Computed values

* CaLa2Ag6 (P6/mmm), neutral Ag interstitial, 27-atom cell: HISS electronic density of states near the Fermi level (within about 0.4 eV) 0.528 states/eV per atom
* AgNCO (R-3): DD-RSH-CAM theoretical widest band gap in the vicinity of the Fermi level 6.098 eV, theoretical energy of the lowest unoccupied state relative to the highest occupied state 6.098 eV
* hexagonal CuY2As2 (P6_3/mmc): PET-MAD-S 1.6 (machine-learned potential) cell volume per atom 21 A^3/atom
* hexagonal Al3NiCuIrY3 (P-6): SevenNet-0 (machine-learned potential) heat of formation -0.7 eV/atom
* orthorhombic CoFeSi(010) slab (Pnma), 7.4 Å film: LDA (remark: doubtful: it includes the strain energy of another functional's geometry) surface energy per unit area 2.9 J m⁻²
* trigonal VNbI6 (P-31m), Ar(i)^×, 24-atom cell: r²SCAN+D3(BJ) maximum change in position of a host atom 0.278 Å
* AuCu2InSn4 (P-3m1), (10-10) surface, 11.3 Å film: HSE03 (remark: doubtful: it includes the strain energy of another functional's geometry) surface energy per unit area 0.6 J m⁻²
* rhombohedral ordered LaTe0.75S0.25 (R-3m), Vac(Te)^× (site 2 of 2), 32-atom cell: r2SCAN electronic density of states near the Fermi level (within about 0.4 eV) 0.635 states/eV per atom
* Nb5Pt3O (P63/mcm), neutral Pt-on-Nb antisite (8-fold site), 36-atom cell, from the pure elements: LAK (remark: doubtful: it includes the strain energy of another functional's geometry) energy of formation 0.4 eV
* triclinic MoOI4 (P1): vdW-DF-C09 electronic density of states near the Fermi level (within about 0.4 eV) 0.557 states/eV per atom
* monoclinic MgCaPO4F (C2/c), Vac(Ca)^×, 32-atom cell: PBEsol+SOC total spin magnetic moment of the cell 1.996 μB, maximum local spin moment 0.264 μB, largest magnitude of the atomic orbital moment μL 0.002 μB
* orthorhombic Zr2Hf2CN(100) slab (Cmmm), 7.5 Å film: HSE06 electronic density of states near the Fermi level (within about 0.2 eV) 0.572 states/eV per atom
* Al7N2As5 (Cm), Te substituting for As (site 3 of 3), 1 in 10: r2SCAN unit-cell parameter a 6.401 Å, b 26.97 Å, unit cell dimension c 3.767 Å, mean dopant-site bond length (CN = 4) 2.684 Å, per-atom volume change ΔV/V0 1.820 %
* hexagonal MgCa5 (P-6m2), Mg(Ca)^× (site 2 of 3), 24-atom cell, Mg-rich: HSE06 (remark: doubtful: it includes the strain energy of another functional's geometry) energy of formation -0.1 eV
* Cu11Ga3 (Pm), neutral Ga vacancy (site 2 of 2), 28-atom cell, Ga-rich: r2SCAN energy of formation 1.7 eV
* tetragonal SnInAu2Ba(100) slab (I-4m2), 6.9 Å film: HSEsol theoretical bandgap energy 0.0 eV
* rhombohedral AuK3Se2 (R-3c), Vac(Au)^×, 24-atom cell, from the pure elements: r2SCAN energy of formation 1.8 eV
* monoclinic Cd2MgCl6 (C2/m), 2D slab, 2 layers: r²SCAN+D4 ionization potential 8.3 eV
* Cs2NaTbCl6 (Fm-3m): PBEsol theoretical widest band gap in the vicinity of the Fermi level 2.130 eV, theoretical energy of the lowest unoccupied state relative to the highest occupied state 0.347 eV; vs measured: Cs2NaTbCl6 (Fm-3m): optical gap = 5.08 eV (nanostructure, UV-vis absorption)
* monoclinic In8Te2Se3S3 (Cm), 2D slab, 2 layers: r²SCAN+D3(BJ)-ATM conduction-band effective mass 0.20 m_e
* monoclinic WNbTa2Si8 (P2/m): r²SCAN+D3(BJ)+SOC electronic density of states near the Fermi level (within about 0.4 eV) 0.223 states/eV per atom
* arsenic triselenide, Br(Se) (3-fold site) in a sheet, 1 in 27: HSE06 theoretical widest band gap in the vicinity of the Fermi level 1.214 eV, theoretical energy of the lowest unoccupied state relative to the highest occupied state 0.000 eV
* tetragonal NiTi2B2 (P4/mbm), Cu(Ni), 1 in 8: r2SCAN unit-cell parameter a 5.540 Å, unit cell dimension c 3.386 Å, mean dopant-site bond length (CN = 4) 2.281 Å, per-atom volume change ΔV/V0 0.480 %
* orthorhombic chromium sulfide chloride (Pmmn), 2D slab, 1 layer: rVV10 net magnetization 1.0 μB/atom